Computed values

crystal; symmetry; system; theory; mean atomic volume [Å³ per atom]; lab value
YScTe; P4/nmm, no. 129; -; PBEsol; 24.1; -
CsLaSSe; R3m, no. 160; -; PET-OMat-S (machine-learned potential); 34.9; -
In6AsP3Sb2; P1; -; PBEsol; 28.7; -
Li2PdAl; F-43m; -; PET-OMat-S (machine-learned potential); 14.2; volume = 13.72 Å³/atom (diffraction)
NbAl2; Pmmn; -; PBEsol; 16.7; -
LiSrZnF6; P312; +1.5% biaxial strain in the (0001) plane; HSE06; 13.8; -
Ag2HgSiSe3Te; Cm; -; PET-OMat-S (machine-learned potential); 28.1; -
Mo₂SiGe; P2/m, no. 10; -; PET-OMAD-S (machine-learned potential); 14.7; -
Y2PtSi; Amm2; -; rev-vdW-DF2; 22.1; -
HgZnSe₂; I4̄2d, no. 122; -; r2SCAN; 25.8; -
CsK2Au3Br6; C2/m; -; PBEsol; 47.4; -
Pd₃Cu; P4/mmm, no. 123; -; EAM (force field); 14.1; -
Cu₂TeI₃Br₃; P1, no. 1; -; r²SCAN+D3(BJ); 31.8; -
BeCu₂SnSe₃S; P1, no. 1; -; SevenNet-0 (machine-learned potential); 21.2; -
CaYPt₂; P4/mmm, no. 123; under uniaxial strain of +0.75% in the [001] direction; PET-OMat-S (machine-learned potential); 21.7; -
ZrNbSe₄; P2/m, no. 10; -; r²SCAN+rVV10; 23.6; -